{"formula": "Na3As-type sodium phosphide", "xc": "SCAN", "cell volume per atom [Å3/atom]": 22.9, "experiment": "volume 23.32 Å³/atom (165 K, diffraction)"}
{"formula": "LaTlO3", "sg": "P63/mmc", "xc": "HSE06", "conduction-band effective mass [m0]": 0.38}
{"formula": "MgPb3S2Se2", "sg": "#166", "xc": "r2SCAN", "conduction-band effective mass [m0]": 0.27}
{"formula": "NaBTiO4", "sg": "#82", "xc": "SCAN", "ΔEf [eV/atom]": -2.85}